ScTa (No. 164), using the TiTa cell parameters | PBEsol | calculated band gap: 0.00 eV
CoFe₂Ni₅Pt₄ (No. 25) | r2SCAN | net magnetic moment μ: 1.16 μB per atom
ordered Hg₀.₂₅Zn₀.₇₅Se₀.₅Te₀.₅ (No. 25), -1% biaxial strain parallel to (001) | Stillinger-Weber (force field) | volume: 26.6 Å3/atom
SnSi3Ge4 (Amm2), +1.2% shear strain between [100] and [001] | GFN1-xTB (tight binding) | calculated band gap: 0.00 eV
ordered Mg₀.₅Zn₀.₅O (No. 160) | PET-MAD-S 1.6+D3(BJ) (machine-learned potential) | volume: 11.7 Å3/atom
TiWCo3Ni3 (Pmm2) | PET-OMat-S (machine-learned potential) | lowest optical-branch frequency at the BZ center (negative for an imaginary mode): 132.0 1/cm
Hf₅N₈Si (No. 216) | PBE (remark: without LO-TO splitting) | highest-frequency Γ mode without LO–TO splitting: 822 1/cm
Cd5SSe4 (I-4m2) | WC | volume: 28.0 Å3/atom
alpha-quartz GeO₂ (No. 154) | revPBE+D3 | volume: 13.5 Å3/atom [experimental value: volume 13.53 Å³/atom (diffraction)]
BaF₆Te (No. 43) | r2SCAN | lattice constant a: 15.07 Å | b lattice parameter: 15.21 Å | unit-cell parameter c: 8.908 Å | crystallographic density D_x: 4.932 g/cm^3 | average nearest-neighbour interatomic distance: 2.118 Å | shortest Ba–neighbor distance in the first coordination shell: 2.586 Å [experimental value: a = 15.059, b = 15.206, c = 9.005 Å (diffraction, on the paper's own axes)]
AlGa₂N₃ (No. 71) | HSE06@PBE | calculated E_g (direct): 2.636 eV [experimental value: AlGa2N3 (alloy, P63mc): band gap 4.09 eV (film, photoluminescence peak)]
Ca2PI (R-3m), +1.2% uniaxial strain along [11-20] | GLLB-SC | hole effective mass (harmonic mean over directions): 0.866 m0
rock salt FNa, +1.5% biaxial strain parallel to (111) | PBEsol | lattice constant a: 4.658 Å | crystallographic density D_x: 2.761 g/cm^3 | average nearest-neighbour interatomic distance: 2.329 Å | shortest Na–neighbor distance in the first coordination shell: 2.329 Å | distance from Na to its farthest first-shell neighbor: 2.329 Å | lattice strain perpendicular to the (111) planes: -1.085 % [experimental value: unstrained FNa (cubic, Fm-3m): density 2.79 g/cm³ (single crystal, 298 K); unstrained FNa (rocksalt, Fm-3m): a = 4.61 Å]
chalcopyrite CuSe₂Tl, -0.75% biaxial strain parallel to (001) | PBE+U | strain energy E_s: 0.501 meV per atom | average in-plane stress (tensile positive): -0.392 GPa
ordered Ge₀.₅Sn₀.₅S₂, freestanding sheet, using the GeSnSe₄ cell parameters | PBE+D3(BJ) | electron affinity (EA): 6.06 eV
ordered YSc₀.₅Al₀.₅N₂ (No. 166), (101̄0) in-plane biaxial strain of +1.5%, no out-of-plane cell relaxation | r2SCAN | calculated band gap: 0.75 eV
BiMg₃Sb (No. 156), -1.6% biaxial strain parallel to (0001) | MACE-MPA-0 (machine-learned potential) | strain energy E_s: 3.283 meV per atom | average in-plane stress (tensile positive): -1.203 GPa
AlN₃ScY (No. 44) | PBEsol | calculated band gap: 0.44 eV
SnGeO4 (Cmmm), +3% biaxial strain in the (001) plane | PBE+D3(BJ) (remark: without LO-TO splitting) | highest-frequency Γ mode without LO–TO splitting: 724 1/cm
CdGeO₄Zn (No. 74) | PBE | conduction-band effective mass: 0.20 m0
Gd2O2Se (I4/mmm) | PBEsol | crystallographic density D_x: 7.993 g/cm^3 | average nearest-neighbour interatomic distance: 2.447 Å | lattice constant a: 3.823 Å | unit-cell parameter c: 12.09 Å | ⟨d_NN⟩ (Se site, 22-fold coordination): 3.570 Å
MoSe₂, freestanding sheet | HSE06@PBE | calculated band gap: 2.06 eV
ordered Sn₀.₅Si₀.₅O₂ (No. 65), -2% biaxial strain parallel to (001) | PBE | strain energy E_s: 10.24 meV per atom | average in-plane stress (tensile positive): -8.312 GPa
ordered PbS₀.₅Se₀.₅ (No. 123) | PBE (remark: doubtful: so small a gap may close between the k-points) | calculated band gap: 0.06 eV [experimental value: PbS0.5Se0.5 (alloy, Fm-3m): band gap 0.33 eV (300 K)]